HSE06 run on Tl3Cu3Ta2S8 (space group P1) finished: calculated maximum gap around the Fermi energy = 2.885 eV, calculated E_gap (HOMO-LUMO) = 2.885 eV
PBEsol run on CaB2S4 (space group No. 9), neutral missing B atom (3-fold site), calculated in a cell of 42 atoms finished: calculated maximum gap around the Fermi energy = 1.224 eV, calculated E_gap (HOMO-LUMO) = 0.226 eV
DD-r2SCANH run on LaCuO3 (space group Ama2), Ca substituting for La, 1 in 8 (remark: doubtful) finished: calculated maximum gap around the Fermi energy = 1.815 eV
PBEsol run on gallium aluminum arsenide Ga2AlAs3 (space group No. 146), neutral missing As atom (site 2 of 4), calculated in a cell of 48 atoms finished: calculated maximum gap around the Fermi energy = 0.422 eV, calculated E_gap (HOMO-LUMO) = 0.000 eV
evGW@r2SCAN run on ordered Sn0.3Ge0.1Si0.6 (space group No. 8), substitutional Pb impurity at the Sn site (site 1 of 3), 1-in-9 replacement finished: calculated maximum gap around the Fermi energy = 0.488 eV, calculated E_gap (HOMO-LUMO) = 0.488 eV
r2SCAN run on barium manganese oxide Ba2MnO3 (space group No. 15), substitutional N impurity at the O site (site 2 of 4), 1-in-12 replacement (remark: not the ground state) finished: calculated maximum gap around the Fermi energy = 0.524 eV, calculated E_gap (HOMO-LUMO) = 0.524 eV
r2SCAN+D3(BJ) run on gallium aluminum nitride GaAl2N3 (space group No. 129) finished: calculated maximum gap around the Fermi energy = 3.114 eV, calculated E_gap (HOMO-LUMO) = 3.114 eV [experiment: GaAl2N3 (alloy, P63mc): band gap 4.87 eV (film, optical transmittance and reflectance)]
HSE06 run on Ga7P3As2Sb2 (space group No. 1) finished: calculated maximum gap around the Fermi energy = 1.296 eV, calculated E_gap (HOMO-LUMO) = 1.296 eV
HSE06 run on cesium antimonide Cs2Sb (space group No. 62), neutral missing Sb atom (11-fold site), calculated in a cell of 48 atoms finished: calculated maximum gap around the Fermi energy = 0.443 eV, total spin magnetic moment of the cell = 1 μB
HSE06 run on yttrium manganese sulfide Y2MnS4 (space group No. 141) finished: calculated maximum gap around the Fermi energy = 2.186 eV, calculated E_gap (HOMO-LUMO) = 2.186 eV, maximum site-projected spin moment = 4.547 μB
r2SCAN run on Tl5Cl3Br2 (space group C2/m), O substituting for Cl (6-fold site), 11.1% O finished: calculated maximum gap around the Fermi energy = 1.802 eV, calculated E_gap (HOMO-LUMO) = 0.433 eV
HSE06 run on quartz (SiO2) (space group No. 154), substitutional Nb impurity at the Si site, 1-in-9 replacement finished: calculated maximum gap around the Fermi energy = 3.797 eV, calculated E_gap (HOMO-LUMO) = 2.812 eV, total spin magnetic moment of the cell = 1 μB [experiment: undoped SiO2 (hexagonal, P3121): band gap 8.9 eV (direct)]
HSE06 run on Ga3In4P6As (space group No. 160), substitutional B impurity at the Ga site (site 1 of 3), 1-in-9 replacement finished: calculated maximum gap around the Fermi energy = 0.760 eV, calculated E_gap (HOMO-LUMO) = 0.760 eV
PBE0 run on potassium tantalum arsenide K7TaAs4 (space group No. 31), neutral missing As atom (8-fold site), calculated in a cell of 24 atoms finished: calculated maximum gap around the Fermi energy = 1.636 eV, calculated E_gap (HOMO-LUMO) = 1.636 eV, total spin magnetic moment of the cell = 1 μB, maximum site-projected spin moment = 0.564 μB [experiment: undoped K7TaAs4 (Pmn21): band gap 1.8 eV]
HSE06 run on ordered CuGa0.5Al0.5S2 (space group No. 121), substitutional Br impurity at the S site, 1-in-16 replacement finished: calculated maximum gap around the Fermi energy = 1.812 eV, calculated E_gap (HOMO-LUMO) = 0.000 eV
HSE06 run on Ba3OS2 (space group P-3m1) finished: calculated maximum gap around the Fermi energy = 3.114 eV, calculated E_gap (HOMO-LUMO) = 3.114 eV